DFT results

We ran PET-OMAD-S (machine-learned potential) on tetragonal CdZn2O3 in I-4m2, No. 119 and found that its volume is 13 A^3/atom. We ran GGA-PBEsol on cubic Laves phase SrIr2 (+1.5% biaxial strain in the (001) plane) and found that its out-of-plane (c-axis) ρλ product is 11.54 10⁻¹⁶ Ω m², its energy difference ΔE with respect to the unstrained lattice is 5.328 meV per atom and its average of the two in-plane principal stresses (tension taken as positive) is 3.099 GPa. We ran GGA-PBEsol on BeSO4 in I-4 and found that its volume is 12 A^3/atom. In the lab, it shows a volume of 11.59 Å³/atom (diffraction). When ZnSe (-2.4% uniaxial strain along [001]) is calculated with PET-OMat-S (machine-learned potential), the volume is 23 A^3/atom. Measurements on unstrained ZnSe (F-43m) find a volume of 22.76 Å³/atom (diffraction).